First-principles data

tetragonal cesium sodium indium telluride CsNaIn₂Te₄ (#97)
functional: r²SCAN+rVV10
volume: 35.4 Å3/atom

cubic strontium polonide (SrPo) (#225)
functional: HSEsol
volume: 38.8 Å3/atom
experimental value: volume = 39.23 Å³/atom (diffraction)

monoclinic sodium palladium oxide NaPdO₂ (#12)
functional: r2SCAN
volume: 11.4 Å3/atom

tetragonal silver nickel fluoride Ag₃NiF₆ (#123)
functional: r²SCAN+U
volume: 14.2 Å3/atom

Th2UTe6 (Immm)
functional: PBE
volume: 32.6 Å3/atom

monoclinic YH₂Br (#11)
functional: r²SCAN+rVV10
volume: 15.6 Å3/atom

orthorhombic potassium magnesium aluminum phosphide KMgAl₂P₃ (#40)
functional: r2SCAN
volume: 23.4 Å3/atom

triclinic Ni₇In₂Si₈O₂₆ (#1)
functional: HSE06
volume: 10.2 Å3/atom

UAuSn (P-6m2)
functional: r2SCAN
volume: 24.3 Å3/atom

CrCl2 (R-3)
functional: r²SCAN+U
volume: 24.0 Å3/atom
experimental value: CrCl2 (Pnnm): volume = 23.00 Å³/atom (diffraction)

Ce3Co2Ge7 (Cmmm)
functional: r2SCAN
volume: 18.8 Å3/atom

tetragonal lanthanum lutetium germanide La₂LuGe₂ (#127)
functional: r2SCAN
volume: 27.0 Å3/atom